First-principles data

We ran hybrid DFT (HSE06) on orthorhombic GaLaGeO5 (Pbam, no. 55) and found that its calculated Eg is 5.0 eV.

When tetragonal Zn2SeS (P-4m2, no. 115) is calculated with hybrid DFT (HSE06), the calculated Eg is 2.8 eV.

When AuSnTe (P213) is calculated with r2SCAN+rVV10, the calculated Eg is 0.0 eV.

We ran hybrid DFT (HSE06) on cubic Si15C12N4 (I-43m, no. 217) and found that its calculated Eg is 2.8 eV.

When monoclinic BaB6O10 (P2_1, no. 4) is calculated with hybrid DFT (HSE06), the calculated Eg is 8.5 eV.

We ran hybrid DFT (HSE06) on trigonal Pt(SO4)2 (platinum(IV) sulfate) (P-3, no. 147) and found that its calculated Eg is 3.4 eV.

When rhombohedral GaCrB2O6 (R-3, no. 148) is calculated with hybrid DFT (HSE06), the calculated Eg is 5.1 eV.

When monoclinic GaMgSiN3 (Cc, no. 9) is calculated with an optimally tuned hybrid with spin-orbit coupling, the calculated Eg is 5.6 eV.

When monoclinic GaHg2C (P2_1/c, no. 14) is calculated with DFT (r2SCAN), the calculated Eg is 0.0 eV.

When Zr2GeN4 (Fd-3m) is calculated with hybrid DFT (HSE06), the calculated Eg is 0.0 eV.

We ran G0W0 with spin-orbit coupling on spinel zinc thioaluminate and found that its calculated Eg is 4.0 eV. In the lab, it shows a band gap of 3.5 eV (single crystal, 300 K, optical absorption edge).

When Ca3Cd (P42/n) is calculated with DFT (PBEsol), the calculated Eg is 0.0 eV.

When monoclinic HfTe2O8 (P2_1, no. 4) is calculated with r2SCAN+rVV10, the calculated Eg is 2.0 eV.

We ran DD-RSH-CAM with spin-orbit coupling on monoclinic Ti2Al2GeO9 (C2/c, no. 15) and found that its calculated Eg is 5.3 eV.

When orthorhombic In2AgLiTe4 (P222_1, no. 17) is calculated with hybrid DFT (HSE06), the calculated Eg is 1.6 eV.

When monoclinic GeSbTe3 (C2/m, no. 12) is calculated with HSE06+D3, the calculated Eg is 0.3 eV.

When ZnGa2GeP4 (I-4) is calculated with hybrid DFT (HSE06), the calculated Eg is 1.7 eV.

When monoclinic InMg2LiSb4 (Pc, no. 7) is calculated with r2SCANh, the calculated Eg is 1.1 eV.

We ran DFT (r2SCAN) on monoclinic LuRbF4 (P2_1/m, no. 11) and found that its calculated Eg is 6.8 eV.

We ran hybrid DFT (HSE06) on W2Se3S (R3m) and found that its calculated Eg is 0.9 eV.

When LaPSe4 (I41/acd) is calculated with hybrid DFT (HSE06), the calculated Eg is 2.5 eV.

We ran HSE06 with spin-orbit coupling on β-silver iodide (P6_3mc, no. 186) and found that its calculated Eg is 2.2 eV. Experimentally, it has a band gap of 2.8 eV.

We ran hybrid DFT (HSE06) on orthorhombic WV2O8 (Pmmn, no. 59) and found that its calculated Eg is 2.6 eV.

We ran DFT (r2SCAN) on tetragonal MgBaSi (P4/nmm, no. 129) and found that its calculated Eg is 0.0 eV.

We ran DFT (r2SCAN) on VTcN (P4/nmm) and found that its calculated Eg is 0.0 eV.

When BaPb4Se5 (I4/m) is calculated with hybrid DFT (HSE06), the calculated Eg is 1.6 eV.

When hexagonal LaSi2 (lanthanum disilicide) (P6/mmm, no. 191) is calculated with DFT (PBEsol), the calculated Eg is 0.0 eV. Measurements on LaSi2 (tetragonal, I41/amd) find a band gap of 0 eV (a metal, no gap).

When 2H-WTe2 (P63/mmc) is calculated with hybrid DFT (HSE06), the calculated Eg is 1.3 eV. In experiments on WTe2 (1T' monolayer, Pmn21), the band gap is 0.06 eV (monolayer, film, ARPES).

We ran DFT (PBEsol) on LaCuSi3 (I4mm) and found that its calculated Eg is 0.0 eV.

When monoclinic SnBe4As11 (C2/m, no. 12) is calculated with DFT (r2SCAN), the calculated Eg is 0.2 eV.

We ran DFT (r2SCAN) on In3AlSe4 (P3m1) and found that its calculated Eg is 1.3 eV.

We ran hybrid DFT (HSE06) on monoclinic Al4AgNaK2S8 (P2_1/c, no. 14) and found that its calculated Eg is 3.9 eV.